DFT results

crystal & space group & theory & formation enthalpy [eV per atom] & measured \\
\hline
Ag$_2$Mn$_3$Cl$_8$ & C2/m, monoclinic & r2SCAN+U+rVV10 & -1.29 & - \\
La$_2$Pt$_2$Sn & P4/mbm, tetragonal & PBE & -1.10 & - \\
gadolinium oxyhydroxide & Pnma, orthorhombic & r²SCAN & -2.68 & - \\
Tc$_2$CoBe$_3$ & P6$_3$/mmc, hexagonal & r²SCAN & -0.34 & - \\
KCr$_2$Si$_2$O$_8$ & Cm, monoclinic & r²SCAN & -2.56 & - \\
sulvanite Cu3NbS4 & P-43m & r2SCAN+rVV10 & -0.69 & - \\
YRh$_2$ & Fd$\bar{3}$m, cubic & PBE & -0.74 & formation enthalpy -196 kJ/mol (by direct-synthesis calorimetry) \\
Sr$_2$FeTiO$_6$ & C2/m, monoclinic & r²SCAN & -2.83 & - \\
BiIrTe & P2$_1$3, cubic & r2SCAN+rVV10 & -0.30 & - \\
MnCrO4 & I41/a & r2SCANh & -2.00 & - \\
RbAu2As & I41/amd & HSEsol & -0.31 & - \\
trirutile-type lithium hexafluorotitanate & - & PBE & -3.25 & - \\